Simulation summary

[linear response in PBEsol] trigonal Li2AgB in P-3m1, trigonal: electron-phonon coupling strength = 0.33
[linear response in r2SCAN] SrHg2In2 in I4/mmm: electron-phonon coupling strength = 0.61
[linear response in r2SCAN] OsRhAs2 in P21/m: electron-phonon coupling strength = 0.75
[linear response in PBEsol] tetragonal LaRu2P2 in I4/mmm, tetragonal: electron-phonon coupling strength = 0.67
[linear response in PBEsol] cubic Na7Cd in Fm-3m, cubic: electron-phonon coupling strength = 0.46
[linear response in PBEsol] cubic BaMg2 in Fd-3m, cubic: electron-phonon coupling strength = 0.88
[linear response in r2SCAN] rhombohedral Li3Al2 in R-3m, rhombohedral: electron-phonon coupling strength = 0.28
[linear response in PBEsol] orthorhombic Hf2MoB2 in Cmmm, orthorhombic: electron-phonon coupling strength = 0.41
[linear response in r2SCAN] Pd2CuH2 in I4/mmm: electron-phonon coupling strength = 0.56
[linear response in PBEsol] SrAgAu4 in F-43m: electron-phonon coupling strength = 0.35
[linear response in PBEsol] orthorhombic SrSn in Cmcm, orthorhombic: electron-phonon coupling strength = 0.26
[linear response in PBEsol] cubic ThBi in Pm-3m, cubic: electron-phonon coupling strength = 0.86
[linear response in PBEsol] Ra3Au in P-3m1: electron-phonon coupling strength = 0.37
[linear response in PBEsol] ZrRe2 in P63/mmc: electron-phonon coupling strength = 0.89 [observed: electron–phonon coupling constant = 0.7 (hexagonal MgZn2-type C14 Laves phase, ceramic, by McMillan's formula, specific heat with McMillan formula)]
[linear response in PBEsol] orthorhombic NaRaAu in Cmcm, orthorhombic: electron-phonon coupling strength = 0.32
[linear response in PBEsol] HfTaNb4 in P2/m: electron-phonon coupling strength = 1.17